HSE12s run on Ba4Mg2CuAuSn4 in Imm2 finished: N(E) within ~0.4 eV of EF = 0.661 states/eV per atom
r2SCAN run on V5Ga in Cmmm finished: N(E) within ~0.2 eV of EF = 0.937 states/eV per atom
HSE06 run on CoPt3 in Pm-3m, +3% biaxial strain in the (001) plane finished: magnetization M = 0.83 μB per atom [experiment: unstrained Co0.25Pt0.75 (Pm-3m): saturation moment per atom 0.61 μB]
HSE03 run on Ag5In in R32 finished: theoretical band gap Eg = 0.00 eV